DFT results

Ag1 As1 Eu1 [P6$_{3}$/mmc] by r²SCAN (remark: doubtful: the cell isn't fully relaxed) => net spin moment 2.33 Bohr magnetons per atom; vs lab value: saturation moment per atom = 2.217 μB (single crystal, in a saturating field, in the basal plane, 2 K, dc magnetization at 9 T)
Al1 Cu2 O4 Sc1 [P$\bar{3}$m1] by revPBE => formation enthalpy -2.05 eV/atom
PbCl2-type ThS2 [Pnma] by r²SCAN (remark: without LO-TO splitting) => highest optical phonon frequency at Γ 334 1/cm
GeSiO4 [I41/a], on the lattice of ZrSiO4 by PBE0@PBE => calculated minimum direct energy gap 2.908 eV
goethite (HFeO$_{2}$) by PBE0 => net spin moment 0.00 Bohr magnetons per atom
NbCoNiSi2 [I-4m2] by PET-OMat-S (machine-learned potential) => elastic stiffness c44 90.55 GPa
Hf1 Pt2 S8 Ti1 [C2/m] by PBE => average volume per atom 20.9 Å^3/atom
Pb1 S1 Sn1 Te1 [R3m] by LDA => formation enthalpy -0.42 eV/atom
thallium gallium sulfide, free-standing 2D crystal by PBEsol (remark: doubtful) => VBM depth below vacuum 6.51 eV
platinum [Fm$\bar{3}$m] by PBE => electronic DOS in a window of about ±0.2 eV centered on the Fermi energy 1.870 states/eV per atom, mean magnitude of the group velocity on the Fermi surface 4.132 10⁵ m/s, VRH shear modulus G 57.31 GPa, modulus of elasticity (Hill average) 159.8 GPa, elastic stiffness c11 311.6 GPa, elastic stiffness c12 219.9 GPa; vs lab value: shear modulus = 62.2 GPa, Young's modulus = 167 GPa (polycrystal, drawn), C11 = 346.7 GPa (fcc, 298 K), C12 = 251 GPa (cubic, single crystal, 298 K)
F1 Ni1 P1 Sn1 [P4/mmm], at 12 GPa by LDA (VWN) => electronic DOS in a window of about ±0.2 eV centered on the Fermi energy 0.891 states/eV per atom, mean magnitude of the group velocity on the Fermi surface 2.627 10⁵ m/s, DOS spin polarization near E$_{F}$ -70.41 %, max. atomic spin moment m$_{s}$ 0.553 μB
O6 Sb1 Sr1 Ta1 [F$\bar{4}$3m], cell parameters taken from CaTaSbO$_{6}$ by LDA+U => conduction-band effective mass 0.38 m_0
Al1 Cu1 F6 Mn1 [P$\bar{3}$1c] by PBE+U => formation enthalpy -2.92 eV/atom
O8 Si3 Zr1 [C2/m] by PBE0 => calculated energy band gap 5.57 eV
In3GaSe3S [P3m1] by PET-OMat-S+D3(BJ) (machine-learned potential) => elastic stiffness c44 8.53 GPa
Ag [Im-3m] by PBE => electronic DOS in a window of about ±0.2 eV centered on the Fermi energy 0.288 states/eV per atom, mean magnitude of the group velocity on the Fermi surface 13.72 10⁵ m/s, elastic stiffness c11 82.46 GPa, elastic stiffness c12 91.45 GPa, elastic stiffness c44 52.83 GPa
Bi1 Sb3 Te6, free-standing 2D crystal by LAK (remark: doubtful: it includes the strain energy of another functional's geometry) => formation enthalpy -0.05 eV/atom
Cu3F2Br4 [I4/mmm] by PBE => electronic DOS in a window of about ±0.2 eV centered on the Fermi energy 0.664 states/eV per atom
Ge1 O1 Sc1 Ta1 [P$\bar{6}$m2] by PBEsol => calculated energy band gap 0.00 eV
YScGa4N6 [Cm], +0.8% biaxial strain in the (100) plane by r²SCAN => cell parameter a 5.775 Å, cell length b 10.20 Å, c-axis lattice parameter 5.264 Å, volumetric mass density 5.324 g/cm3, average distance from each atom to its closest neighbor 1.992 Å, shortest Sc–neighbor distance in the first coordination shell 2.126 Å
h-BN [P63/mmc], +1.5% shear strain between [11-20] and [1-100] by rev-vdW-DF2 => E(ε) − E(0) 2.146 meV atom⁻¹, shear stress σ$_{s}$ 5.129 GPa
N2 V1 W1 [P4/mmm] by PBEsol (remark: doubtful) => average volume per atom 9.3 Å^3/atom
CuPt-ordered GaAlAs$_{2}$, at 2 GPa by LDA => min. optical phonon freq. at Γ (imag. as negative) 61.01 1/cm
Ga1 In1 P2 [P3m1] by MS2 (remark: doubtful: it includes the strain energy of another functional's geometry) => formation enthalpy -0.27 eV/atom